Computed values

We ran r²SCAN+rVV10 on α-Cu3V2O8 (P-1) and found that its computed widest band gap in the vicinity of the Fermi level is 0.754 eV and its computed E_LUMO − E_HOMO is 0.754 eV. Experiment gives Cu3V2O8 (P-1) a band gap of 2.18 eV (powder, diffuse reflectance).

We ran r²SCAN+rVV10 on the point defect Ni_Pd (site 2 of 4) in Pd9Cu2Bi (P4/mmm) (substitution level 1/18) (remark: doubtful: it includes the strain energy of another functional's geometry) and found that its ΔE_sub is 0.26 eV.